{"compound": "CoPdSi₂", "space_group": "#11", "method": "DFT-PBE", "atomic volume [A^3/atom]": 13.3}
{"compound": "Ga₃AsN₂", "space_group": "#36", "method": "DFT-PBEsol", "atomic volume [A^3/atom]": 14.3}
{"compound": "YRe₂GeC", "space_group": "#63", "method": "PW91", "atomic volume [A^3/atom]": 16.4}
{"compound": "SnGeBi₄Te₈", "space_group": "#12", "method": "rev-vdW-DF2", "atomic volume [A^3/atom]": 33.3}
{"compound": "NbMoAs₄", "space_group": "#1", "method": "DFT (r2SCAN)", "atomic volume [A^3/atom]": 17.6}
{"compound": "vacancy-ordered double perovskite cesium hexachlorostannate(IV)", "method": "DFT-PBEsol", "atomic volume [A^3/atom]": 30.8, "experiment": "volume = 30.77 Å³/atom (diffraction)"}
{"compound": "NbReSi₄", "space_group": "#12", "method": "PET-OMat-S (machine-learned potential)", "atomic volume [A^3/atom]": 13.9}
{"compound": "ordered Sn₀.₇₅Ge₀.₂₅Sb", "space_group": "#164", "method": "PET-OMAD-S (machine-learned potential)", "atomic volume [A^3/atom]": 27.3}
{"compound": "AgPtNi₂Cd₃Sn₃", "space_group": "#6", "method": "MACE-MPA-0 (machine-learned potential)", "atomic volume [A^3/atom]": 20.0}
{"compound": "Li₆MnCl₈", "space_group": "#225", "method": "DFT-PBE", "atomic volume [A^3/atom]": 18.6}
{"compound": "FeCoP₂S₆", "space_group": "#5", "method": "rev-vdW-DF2", "atomic volume [A^3/atom]": 18.1}
{"compound": "Al₄Ni₃Ag", "space_group": "#166", "method": "SevenNet-0 (machine-learned potential)", "atomic volume [A^3/atom]": 13.9}